{"compound": "ZrTiSi4", "space_group": "Amm2, orthorhombic", "system": "-3.6% biaxial strain in (100), no Poisson relaxation", "method": "DFT-LDA", "mean distance to the closest neighbouring atom [Å]": 2.474, "minimum first-shell coordination distance d_min of Si [Å]": 2.372, "largest Si–ligand distance in the first coordination shell [Å]": 2.992}
{"compound": "NbTi3Si2Ge2", "space_group": "Pmmm, orthorhombic", "method": "MACE-MPA-0 (machine-learned potential)", "formation energy from the elements [eV atom⁻¹]": -0.44}
{"compound": "GeSn3Si2N8", "space_group": "C2", "system": "+0.75% biaxial strain in the (001) plane", "method": "DFT (PBEsol)", "largest Sn–ligand distance in the first coordination shell [Å]": 2.073, "lattice strain perpendicular to the (001) planes [%]": -0.404}
{"compound": "PbSiF6", "space_group": "R-3, rhombohedral", "method": "SevenNet-0 (machine-learned potential)", "G_Hill [GPa]": 12.53, "Young's modulus E in the Hill approximation [GPa]": 28.81, "elastic modulus C11 [GPa]": 27.82, "elastic modulus C12 [GPa]": -3.58, "elastic modulus C13 [GPa]": 12.54, "elastic modulus C33 [GPa]": 38.93}
{"compound": "Sr2InPS6", "space_group": "Pmm2, orthorhombic", "method": "DFT (PBE)", "density of states within about 0.2 eV of the Fermi energy [states/eV per atom]": 0.020}
{"compound": "ZrSnS2Se2", "system": "sheet", "method": "DFT-LDA", "density of states within about 0.2 eV of the Fermi energy [states/eV per atom]": 0.171}
{"compound": "Ge8Si7C", "space_group": "Cm, monoclinic", "system": "uniaxial ε_[001] = -2.4%, ε_⊥ = 0", "method": "DFT-LDA", "mean distance to the closest neighbouring atom [Å]": 2.249, "minimum first-shell coordination distance d_min of Ge [Å]": 2.020, "largest Ge–ligand distance in the first coordination shell [Å]": 2.420}
{"compound": "InGaTe2", "space_group": "P4/mmm", "method": "DFT (PBEsol)", "average volume per atom [Å³ per atom]": 27.6}
{"compound": "TaGe2", "space_group": "Fddd", "method": "DFT (PBEsol)", "calculated density [g/cm3]": 11.32, "mean distance to the closest neighbouring atom [Å]": 2.626, "a [Å]": 4.971, "b-axis lattice constant [Å]": 8.683, "lattice constant c [Å]": 8.867, "average of the 10 shortest interatomic distances from the Ta site [Å]": 2.794, "measured": "TaGe2 (CrSi2 type, P6222): density 11.28 g/cm³ (pycnometric)"}
{"compound": "YGaAl2N4", "space_group": "P2/m, monoclinic", "method": "SevenNet-l3i5 (machine-learned potential)", "remark": "without LO-TO splitting", "highest phonon wavenumber at q = 0 (without LO–TO splitting) [cm^-1]": 754}
{"compound": "NaTaSe3", "space_group": "R3c, rhombohedral", "method": "DFT-LDA", "softest optical mode frequency at q = 0 (negative if unstable) [cm^-1]": 37.32}
{"compound": "Li3In2CoO6", "space_group": "C2/m, monoclinic", "method": "PET-OMAD-S (machine-learned potential)", "G_Hill [GPa]": 51.30, "Young's modulus E in the Hill approximation [GPa]": 132.8, "isotropic Poisson ratio (VRH)": 0.294, "longitudinal sound speed in the polycrystalline material [km/s]": 5.588, "polycrystalline transverse sound velocity [km/s]": 3.019, "Debye temperature derived from elastic moduli [K]": 466.2}
{"compound": "TiSnSe2Te2", "system": "atomically thin sheet", "method": "MS2", "remark": "doubtful: it includes the strain energy of another functional's geometry", "formation energy from the elements [eV atom⁻¹]": -0.57}
{"compound": "SrYCo4C4", "space_group": "F222", "method": "MACE-MPA-0 (machine-learned potential)", "softest optical mode frequency at q = 0 (negative if unstable) [cm^-1]": 77.93}
{"compound": "B2 ScAg", "method": "r2SCAN meta-GGA", "elastic modulus C44 [GPa]": 47.70, "isotropic Poisson ratio (VRH)": 0.334, "longitudinal sound speed in the polycrystalline material [km/s]": 4.583, "polycrystalline transverse sound velocity [km/s]": 2.288, "Debye temperature derived from elastic moduli [K]": 282.1}
{"compound": "Ba2SnTiO6", "space_group": "Amm2, orthorhombic", "method": "DFT (PBE)", "theoretical bandgap [eV]": 2.00}
{"compound": "SrCuOS", "space_group": "Pm", "system": "-1% uniaxial strain along [100]", "method": "DFT-LDA", "density of states within about 0.2 eV of the Fermi energy [states/eV per atom]": 0.361, "elastic strain energy [meV atom⁻¹]": 0.233, "uniaxial stress (+ tensile, − compressive) [GPa]": -0.436}
{"compound": "ZrSiC2", "space_group": "R3m", "method": "WC", "m_e* [m₀]": 0.49}
{"compound": "YSc2Al2Sb5", "space_group": "R3m, rhombohedral", "method": "MACE-MPA-0 (machine-learned potential)", "elastic modulus C44 [GPa]": 35.29, "isotropic Poisson ratio (VRH)": 0.281, "longitudinal sound speed in the polycrystalline material [km/s]": 4.153, "polycrystalline transverse sound velocity [km/s]": 2.293, "Debye temperature derived from elastic moduli [K]": 257.7}
{"compound": "Hg3ZnSSe3", "space_group": "R3m", "system": "on the lattice of Cd3ZnSSe3", "method": "PET-OMat-S (machine-learned potential)", "G_Hill [GPa]": 16.78, "Young's modulus E in the Hill approximation [GPa]": 45.40, "elastic modulus C11 [GPa]": 79.97, "elastic modulus C12 [GPa]": 41.51, "elastic modulus C13 [GPa]": 33.78, "elastic modulus C33 [GPa]": 85.01}
{"compound": "Ag3PO4", "space_group": "P-43n", "method": "SCAN", "theoretical bandgap [eV]": 0.49}
{"compound": "PbSe", "space_group": "Cmcm", "method": "rev-vdW-DF2", "average volume per atom [Å³ per atom]": 28.7, "measured": "PbSe (Fm-3m): volume 28.67 Å³/atom (298 K, diffraction)"}
{"compound": "CaPd5", "space_group": "P6/mmm, hexagonal", "method": "DFT-LDA", "remark": "without LO-TO splitting", "highest phonon wavenumber at q = 0 (without LO–TO splitting) [cm^-1]": 294}
{"compound": "Ir2NiSi6", "space_group": "I4/mmm, tetragonal", "method": "optB88-vdW", "softest optical mode frequency at q = 0 (negative if unstable) [cm^-1]": 86.31}
{"compound": "cubic perovskite BaTiO3", "system": "+1.5% (110) biaxial strain", "method": "HSE06 hybrid DFT", "theoretical lowest direct bandgap [eV]": 2.963, "measured": "unstrained BaTiO3 (Pm-3m): band gap 3.41 eV (thermal gap from high-temperature equilibrium conductivity (above 600 C), conductivity minimum vs PO2)"}
{"compound": "Pb3ZrTi2O9", "space_group": "Pmm2, orthorhombic", "method": "DFT (PBE)", "a [Å]": 3.947, "b-axis lattice constant [Å]": 11.75, "calculated density [g/cm3]": 7.316, "mean distance to the closest neighbouring atom [Å]": 2.021, "minimum first-shell coordination distance d_min of O [Å]": 1.742, "largest O–ligand distance in the first coordination shell [Å]": 2.127}
{"compound": "Pt2CoIrSi8", "space_group": "R3m, rhombohedral", "method": "PET-OMat-S (machine-learned potential)", "formation energy from the elements [eV atom⁻¹]": -0.45}
{"compound": "PtCu2", "space_group": "P-3m1, trigonal", "system": "+0.5% (0001) biaxial strain", "method": "DFT (PBE)", "lattice strain perpendicular to the (0001) planes [%]": -0.399}
{"compound": "Sn4S2SeTe", "system": "atomically thin sheet, with the lattice vectors of Ge4S2SeTe", "method": "DFT (PBE)", "m_e* [m₀]": 0.14}
{"compound": "Sn4S3Se5", "space_group": "Cm", "system": "-1% biaxial strain in the (100) plane", "method": "PBE+D3(BJ)", "remark": "doubtful", "m_e* [m₀]": 0.33}
{"compound": "CuAu-ordered InGaP2", "method": "SevenNet-l3i5 (machine-learned potential)", "elastic modulus C44 [GPa]": 44.80, "isotropic Poisson ratio (VRH)": 0.248, "Vickers hardness H_V from an empirical formula [GPa]": 5.714, "longitudinal sound speed in the polycrystalline material [km/s]": 5.098, "polycrystalline transverse sound velocity [km/s]": 2.950, "Debye temperature derived from elastic moduli [K]": 340.2}
{"compound": "NaLiO2", "space_group": "P3m1", "method": "DFT (PBEsol)", "remark": "doubtful", "orientationally averaged effective hole mass (harmonic average) [m₀]": 2.316}